| Compound | Space group | Case | Theory | Remark | Result | measured |
|---|---|---|---|---|---|---|
| In4Al4As7Sb | No. 6 | +1% biaxial strain in the (001) plane | PBE | - | longest distance from In to its first shell of neighbours 2.823 Å; strain normal to the (001) plane -1.034 % | - |
| BaTi2O5 (BT2) | No. 12 | +3% biaxial strain in the (001) plane | SevenNet-0 (machine-learned potential) | - | volume 13.4 Å³ per atom | unstrained BaTi2O5 (C2/m): volume = 12.68 Å³/atom (diffraction) |
| alpha-quartz silicon(IV) oxide | - | - | PBE | - | shear modulus (Hill average) 41.79 GPa; Young's modulus (Hill average) 86.59 GPa; elastic constant C11 81.21 GPa; elastic constant C12 -1.36 GPa; elastic constant C13 8.07 GPa | shear modulus = 44.3 GPa (295 K, Voigt-Reuss-Hill average of measured elastic constants), Young's modulus = 75.8 GPa (quartz, single crystal, whisker, 2-10 micron), C11 = 86.8 GPa (quartz, trigonal, single crystal, 298 K), C12 = 6.7 GPa (quartz, single crystal), C13 = 11.91 GPa (quartz, single crystal, constant electric field) |
| trigonal elemental selenium | - | -1% biaxial strain in the (0001) plane | LDA | - | energy relative to the unstrained cell 1.077 meV/atom; mean in-plane stress, positive in tension -0.498 GPa | - |
| PtS | P42/mmc | - | LDA | - | theoretical smallest direct gap 0.421 eV | optical gap = 0.8 eV (298 K) |
| Ti4PtNi3Si4 | No. 6 | +2.4% biaxial strain in the (001) plane | CHGNet 0.3.0 (machine-learned potential) | - | volume 13.9 Å³ per atom | - |
| ordered Sc0.5Ga0.5N | No. 166 | on the lattice of ScInN2 | PBE | - | theoretical band gap 1.45 eV | - |
| Bi2FeAlO6 | No. 146 | +0.75% biaxial strain in the (0001) plane | LDA | - | electron effective mass 4.04 electron masses | - |
| InAsO4 (indium orthoarsenate) | No. 152 | +2.4% biaxial strain in the (0001) plane, other dimensions held | PBEsol | - | electron effective mass 0.39 electron masses | - |
| TaFe2Al | No. 225 | on the lattice of CrFe2Al | HSE06 | - | theoretical band gap 1.40 eV | - |
| CuScF4 | R-3m | - | SevenNet-0 (machine-learned potential) | - | volume 12.5 Å³ per atom | - |
| rock-salt caesium hydride | No. 225 | - | MACE-MPA-0 (machine-learned potential) | - | volume 32.0 Å³ per atom | volume = 32.40 Å³/atom (diffraction) |
| Sc4Co7Ge6 | No. 229 | -0.8% uniaxial strain along [111] | r2SCAN | - | volume 13.8 Å³ per atom | - |
| HgGeSe2 | No. 31 | -2.4% biaxial strain in the (001) plane | PBE | doubtful: it relaxed to a cell whose proportions differ from the given one's by over 8% | electron effective mass 0.32 electron masses | - |
| B3Sb2As | No. 44 | - | rev-vdW-DF2 | - | theoretical band gap 0.79 eV | - |
| YAl5N6 | No. 156 | - | HSE06 | - | theoretical band gap 3.69 eV | - |
| AlTaO4 (aluminum orthotantalate) | No. 12 | - | PBE | doubtful | electron effective mass 1.29 electron masses | - |
| MgScGaSnN4 | No. 6 | - | PBEsol | doubtful | static dielectric constant 11.8 | - |
| In3GaS4 | Cmmm | - | PBEsol | - | formation energy -0.46 eV per atom | - |
| Zr2SeTe3 | Pm | - | PBE+D3(BJ) | - | formation energy -0.98 eV per atom | - |
| FeI3O9 | P63 | +1.6% uniaxial strain along [0001] | PBE | not the ground state | lattice constant a 9.302 Å; lattice constant c 5.496 Å; density 4.681 g/cm³; mean distance to the nearest neighbour 1.851 Å; shortest distance from O to its first shell of neighbours 1.801 Å; longest distance from O to its first shell of neighbours 2.042 Å | unstrained FeI3O9 (phase not stated): density = 4.8 g/cm³ (293 K) |
| SrCaZr2O6 | No. 121 | - | rigid-ion Morse (force field) | - | volume 13.7 Å³ per atom | - |
| BaMgTi2O6 | No. 160 | - | PBEsol | - | electron effective mass 1.46 electron masses | - |
| ordered W0.375Mo0.625 | No. 12 | +2.25% shear strain between [001] and [010] | EAM (force field) | - | energy relative to the unstrained cell 3.537 meV/atom; shear stress 3.182 GPa | - |
| V3Pt5C2 | No. 127 | - | PBE | - | magnetic moment 0.01 μB per atom | - |
| Sc2GaAl3N6 | Cm | - | PBEsol | doubtful: it includes the strain energy of another functional's geometry | formation energy -1.28 eV per atom | - |
| Hf2ZrCN2 | No. 44 | - | r2SCAN+rVV10 | - | density of states within about 0.2 eV of the Fermi level 0.253 states/eV per atom | - |
| S (elemental sulfur) | No. 152 | - | r2SCAN+D3(BJ) | - | volume 24.9 Å³ per atom | S (Fddd): volume = 25.76 Å³/atom (298 K, diffraction) |
| YAlN2 | No. 156 | - | PBEsol | - | volume 14.0 Å³ per atom | - |
| Ba3Ti2SnO9 | No. 25 | - | PBEsol | - | volume 13.2 Å³ per atom | - |
| PdNi3Si4 | No. 6 | +1% biaxial strain in the (001) plane | PBE | - | density of states within about 0.2 eV of the Fermi level 0.270 states/eV per atom | - |
| LaCuO2 | P3m1 | - | SevenNet-0 (machine-learned potential) | doubtful | lowest optical phonon at the zone centre (negative if imaginary) -183.2 cm⁻¹ | - |